DFT results

Task: estimate the GGA-PBE result for barium indium niobate (Ba2InNbO6) [P4/mmm] (+0.5% biaxial strain in the (001) plane).
Answer: computed bandgap 0.29 eV

Q: What does vdW-DF-cx give for Mo3TiCN3 [P3m1]?
A: The computed bandgap is 0.00 eV.

Task: estimate the HSE06@PBE result for α-trisilicon tetranitride (+2.4% biaxial strain in the (11-20) plane, other dimensions held).
Answer: computed bandgap 5.85 eV
When unstrained Si3N4 (P31c) is measured, the optical gap is 5.6 eV (powder, diffuse reflectance edge).

Task: estimate the LDA result for Bi4S3Te3 [C2/m].
Answer: computed bandgap 0.00 eV
When Bi2Te1.5S1.5 (alloy, R-3m) is measured, the band gap is 0.2 eV (ARPES at 10-80 K).